Calculated properties

[r²SCAN] InGa5P6 (space group P1, triclinic): calculated largest Eg near the Fermi energy = 1.729 eV, calculated energy of the lowest unoccupied state relative to the highest occupied state = 1.729 eV
[LDA] anti-rutile dititanium nitride, neutral Ti vacancy, periodic cell with 24 atoms: near-Fermi-level density of states (DOS, window half-width ≈ 0.4 eV) = 0.635 states/eV per atom
[LDA] PdSi (space group P4/nmm), (001) surface, 15.1 Å film (remark: doubtful): near-Fermi-level density of states (DOS, window half-width ≈ 0.2 eV) = 0.220 states/eV per atom
[PBE] Ga3Al3As5Sb (space group P1), neutral As vacancy (site 2 of 5), 24-atom cell, from the pure elements (remark: doubtful): defect formation enthalpy ΔHf = 3.27 eV
[PBE] osbornite (titanium(III) nitride), (110) face, film thickness 9.0 Å: vacuum work function = 3.08 eV; vs lab value: TiN (Fm-3m): work function = 4.6 eV
[revPBE] corundum-type In2O3 (space group R-3c), (0001) surface, 9.7 Å film: ionization energy = 6.40 eV; vs lab value: In2O3 (Ia-3): ionisation energy = 8.15 eV
[PBE] MgSiP2 (space group Pna21): calculated minimum direct band gap = 1.898 eV; vs lab value: MgSiP2 (chalcopyrite, I-42d): band gap = 2.34 eV (UV-vis-NIR transmittance)
[BLYP] Cd2Zn2Se3Te (space group Pmm2, orthorhombic), Se-site Sb (site 2 of 2), substituted fraction x = 1/12 (remark: doubtful: it includes the strain energy of another functional's geometry): substitution energy E_sub = 2.26 eV
[PBE] wurtzite Si0.5Ge0.5(11-20) slab (space group P6_3mc, hexagonal), H-passivated thin film, t = 9.9 Å: ionization energy = 4.62 eV
[MACE-MPA-0+D3(BJ) (machine-learned potential)] monoclinic GaTe (space group C2/m): atomic volume = 29.3 Å3/atom; vs lab value: volume = 29.94 Å³/atom (diffraction)
[LDA] calcium dibromide (CaBr2), (001)-oriented film, thickness of about 11 Å, with substitution of the outermost Ca by Pb: ionization energy = 6.38 eV
[PBE] Zn5S2Se2Te (space group I-4m2, tetragonal): elastic tensor component C33 = 79.05 GPa, elastic tensor component C44 = 37.18 GPa, Poisson's ratio νH in the Hill approximation = 0.295, isotropic aggregate VP = 4.439 km s⁻¹, vt (polycrystal) = 2.395 km s⁻¹, Debye temperature from elastic wave velocities = 278.8 K
[PBE+D3(BJ)] germanium disulphide (GeS2) (space group P4_2/nmc, tetragonal), freestanding sheet, 1 monolayer: average electron effective mass = 0.31 m_0
[PET-OMat-S (machine-learned potential)] brookite titanium(IV) oxide: atomic volume = 11.0 Å3/atom; vs lab value: volume = 10.72 Å³/atom (diffraction)
[PBEsol] chalcopyrite magnesium silicon arsenide(110) slab, film thickness 8.4 Å: calculated minimum direct band gap = 0.866 eV; vs lab value: bulk MgSiAs2 (I-42d): optical gap = 1.83 eV (at an unstated temperature)
[HSE06@PBE] ordered Sn0.5Si0.5O2(100) slab (space group P-42_1m, tetragonal), film thickness 6.8 Å: ionization energy = 9.06 eV